Simulation summary

We ran BEEF-vdW on monoclinic FeCoPt4 (No. 11) and found that its calculated band gap is 0.00 eV.

When calcium metagermanate wollastonite (No. 2) is calculated with HSE06, the calculated band gap is 5.38 eV.

When NbMnPd6 (P4/mmm) (at 10 GPa) is calculated with OFR2, the volume is 14.1 Å³ per atom.

When Bi8Te3 (R-3m) (-3% uniaxial strain along [0001], other dimensions held) is calculated with r2SCAN+D3(BJ), the calculated band gap is 0.00 eV.

When ZnTe (P6422) (at 8 GPa) is calculated with GGA-PBEsol, the mean electron effective mass is 0.23 electron masses. Measurements on ZnTe (phase not stated) at ambient pressure find an electron mass of 0.122 m_e (3.5 K, cyclotron resonance).

We ran DD-RSH-CAM on monoclinic Mg3Nb2O8 (No. 12) (uniaxial strain ε = -3% along [100]) and found that its calculated band gap is 7.66 eV.

When orthorhombic TiTe3Se (No. 40) is calculated with r²SCAN, the calculated band gap is 0.00 eV.

When orthorhombic LuCu2Si (No. 63) (+2% (100) biaxial strain) is calculated with r²SCAN, the volume is 15.8 Å³ per atom.

We ran r²SCAN on CoGe (P63/mmc) and found that its density is 8.192 g/cm³, its mean distance to the nearest neighbour is 2.378 Å, its lattice constant a is 3.485 Å, its lattice constant c is 5.070 Å and its mean distance from the Co site to its 8 nearest neighbours is 2.417 Å. As measured, CoGe (Ni3Sn4 type, C2/m) has a density of 8.24 g/cm³ (pycnometric).

We ran PET-OMat-S (machine-learned potential) on cubic Fe12Co3Ni (No. 221) and found that its volume is 11.5 Å³ per atom.

When orthorhombic MnFe8Ni3 (No. 47) is calculated with GGA-PBEsol, the density of states within about 0.4 eV of the Fermi level is 1.105 states/eV per atom, the spin polarisation near the Fermi level is -30.42 %, the shear modulus (Hill average) is 75.76 GPa, the Young's modulus (Hill average) is 201.1 GPa, the largest spin moment on one atom is 2.885 μB and the Poisson's ratio (Hill average) is 0.327.

We ran HSE12 on monoclinic GeH3BCl5NSi (No. 11) (under 1 GPa pressure) and found that its calculated band gap is 6.65 eV.

When VTe2 (P-6m2) is calculated with HSEsol, the calculated band gap is 0.50 eV.

When orthorhombic CI3F (No. 62) (under 1.5 GPa pressure) is calculated with LDA (remark: doubtful), the mean electron effective mass is 1.57 electron masses.

We ran SOGGA on double perovskite Ca2CoWO6 (ferromagnetic) and found that its net magnetic moment is 0.30 μB per atom.

When monoclinic C7H5IO2 (No. 4) is calculated with PET-OMat-S+D3(BJ) (machine-learned potential), the volume is 11.5 Å³ per atom. When C7H5IO2 (P21) is measured, the volume is 11.98 Å³/atom (153 K, diffraction).